First-principles data

[r2SCAN, from the optical spectrum] Chevrel phase InMo6Se8 (space group R-3): Drude plasma frequency = 1.43 eV
[r2SCAN] Na2S (space group R3m): volume = 22.4 Å³ per atom; vs expt.: Na2S (Fm-3m): volume 23.39 Å³/atom (diffraction)